Computed values

PbCN2 in C2/m; r²SCAN+rVV10; E<sub>form</sub>: 0.04 eV per atom
proustite (silver thioarsenite); r2SCAN meta-GGA; E<sub>form</sub>: -0.17 eV per atom [experiment: formation enthalpy -111 kJ/mol, or -0.165 eV per atom (by high-temperature calorimetry)]
cubic Ca<sub>2</sub>ReH<sub>6</sub> in Fm-3m, #225; r2SCAN meta-GGA; E<sub>form</sub>: -0.47 eV per atom
wurtzite gallium(III) phosphide; HSE06 hybrid DFT; E<sub>form</sub>: -0.51 eV per atom [experiment: GaP (cubic, F-43m): formation enthalpy -102 kJ/mol]
rhombohedral MnFe<sub>7</sub> in R-3m, #166; r2SCAN meta-GGA; E<sub>form</sub>: 0.06 eV per atom
rhombohedral K<sub>3</sub>B<sub>6</sub>O<sub>10</sub>Br in R3m, #160; r2SCAN meta-GGA; E<sub>form</sub>: -2.54 eV per atom
tetragonal ZrZnAl<sub>2</sub> in P4/mmm, #123; r2SCAN meta-GGA; E<sub>form</sub>: -0.52 eV per atom
tetragonal MnRh<sub>3</sub>P in P4/nmm, #129; r2SCAN meta-GGA; E<sub>form</sub>: -0.62 eV per atom
rhombohedral Li<sub>15</sub>Cu<sub>8</sub>As<sub>6</sub> in R-3m, #166; BEEF-vdW; E<sub>form</sub>: -0.41 eV per atom
orthorhombic BaTaO<sub>2</sub>N (barium tantalum oxynitride) in Pmc2<sub>1</sub>, #26; r2SCAN meta-GGA; E<sub>form</sub>: -2.65 eV per atom
Na2Pb2O3 in I213; r2SCAN meta-GGA; E<sub>form</sub>: -1.36 eV per atom
tetragonal AgBTe<sub>2</sub> in I-42d, #122; r²SCAN+rVV10; E<sub>form</sub>: 0.15 eV per atom